We ran HSE06+D3(BJ) on Pd3Nb6S16Br2 (space group P1) (middle pair) and found that its density of states within about 0.4 eV of the Fermi level is 0.163 states/eV per atom.
We ran HSE06 hybrid DFT on RuPt4 (space group I4/m) and found that its density of states within about 0.4 eV of the Fermi level is 0.904 states/eV per atom.
We ran vdW-DF-C09 on a neutral O interstitial in NbWV2S8 (space group P3m1) (36-atom cell) and found that its density of states within about 0.4 eV of the Fermi level is 0.496 states/eV per atom, its spin polarisation near the Fermi level is -3.71 %, its net spin moment of the cell is 3.012 μB and its largest spin moment on one atom is 0.617 μB.
We ran r²SCAN+SOC on a zinc atom occupying an aluminum lattice site (site 4 of 5) in La2AgAl7 (space group P4mm) (1 in 28) and found that its density of states within about 0.4 eV of the Fermi level is 0.303 states/eV per atom.
We ran N12 on L10 CoPt (space group P4/mmm) and found that its density of states within about 0.4 eV of the Fermi level is 1.242 states/eV per atom, its spin polarisation near the Fermi level is -58.24 % and its largest spin moment on one atom is 1.765 μB. Measurements on CoPt (P4/mmm) find an ordered moment of 1.7 μB (for Co, on a powder).
We ran MGGAC on Hf8Al2C3N3 (space group P-3m1) and found that its density of states within about 0.4 eV of the Fermi level is 0.241 states/eV per atom.
When BaMgAu2Zn2 (space group C2/m) is calculated with r²SCAN+D3(BJ)-ATM, the density of states within about 0.4 eV of the Fermi level is 0.426 states/eV per atom.
When Sc5S6 (space group C2/m) is calculated with vdW-DF3-opt2, the density of states within about 0.4 eV of the Fermi level is 0.417 states/eV per atom.
When Ca3InO (space group Pm-3m) is calculated with HSE06 hybrid DFT, the density of states within about 0.4 eV of the Fermi level is 0.444 states/eV per atom.
We ran HISS on a manganese atom occupying a copper lattice site (site 2 of 3) in Co6NiCu3 (space group P3m1) (16.7% Mn) and found that its density of states within about 0.4 eV of the Fermi level is 0.270 states/eV per atom, its spin polarisation near the Fermi level is -16.94 %, its net spin moment of the cell is 28.65 μB and its largest spin moment on one atom is 4.042 μB.
When VCrPd6 (space group P4/mmm) is calculated with HSE06 hybrid DFT, the density of states within about 0.4 eV of the Fermi level is 0.518 states/eV per atom, the spin polarisation near the Fermi level is 24.70 % and the largest spin moment on one atom is 3.659 μB.
When a gold atom occupying a silver lattice site in Ba4MgAg2 (space group P63/mmc) (1 in 12) is calculated with r²SCAN+SOC, the density of states within about 0.4 eV of the Fermi level is 0.907 states/eV per atom.
We ran r2SCAN meta-GGA on a neutral calcium-on-barium antisite (next to 2 Ba, 8 Ca and 4 Sr) in Ba5Sr2Ca5 (space group C2/m) (36-atom cell) and found that its density of states within about 0.4 eV of the Fermi level is 1.398 states/eV per atom.
We ran WC on Ta3Ni (space group Pm-3n) and found that its density of states within about 0.4 eV of the Fermi level is 1.025 states/eV per atom.
When a bismuth atom occupying an arsenic lattice site (4-fold site) in La2Pd4As3Te (space group P-4m2) (8.33% Bi) is calculated with HSEsol, the density of states within about 0.4 eV of the Fermi level is 0.353 states/eV per atom.
When ZrVRh6 (space group P4/mmm) is calculated with HISS, the density of states within about 0.4 eV of the Fermi level is 0.428 states/eV per atom.
When YFe2AsP (space group Fmm2) is calculated with DFT-LDA, the density of states within about 0.4 eV of the Fermi level is 0.597 states/eV per atom.
When Pt12Ni3Cu (space group P4/mmm) is calculated with AM05, the density of states within about 0.4 eV of the Fermi level is 1.364 states/eV per atom, the spin polarisation near the Fermi level is -21.70 % and the largest spin moment on one atom is 0.662 μB.
When a tungsten atom occupying a titanium lattice site in L12 titanium trialuminide (12.5% W) is calculated with r²SCAN+SOC, the density of states within about 0.4 eV of the Fermi level is 0.543 states/eV per atom.
When AlB2-type zirconium diboride is calculated with r2SCAN meta-GGA, the density of states within about 0.4 eV of the Fermi level is 0.098 states/eV per atom.
We ran MS-PBEl on Zn substituting for Pt in Ru2PtCuAl2 (space group P4/mmm) (1 in 4) and found that its density of states within about 0.4 eV of the Fermi level is 0.773 states/eV per atom.
When a neutral Co vacancy (site 3 of 5) in LaZrCo10 (space group Pmmm) (24-atom cell) is calculated with DFT (PBEsol), the density of states within about 0.4 eV of the Fermi level is 1.351 states/eV per atom, the spin polarisation near the Fermi level is -57.98 %, the net spin moment of the cell is 24.35 μB and the largest spin moment on one atom is 1.470 μB.
We ran HSE06 hybrid DFT on a neutral vacant palladium site in TaPd2Cu (space group I4/mmm) (32-atom cell) and found that its density of states within about 0.4 eV of the Fermi level is 0.354 states/eV per atom.
When Mn2FePt2Ni7 (space group Cmmm) is calculated with r2SCAN meta-GGA, the density of states within about 0.4 eV of the Fermi level is 0.523 states/eV per atom, the spin polarisation near the Fermi level is -31.23 % and the largest spin moment on one atom is 3.777 μB.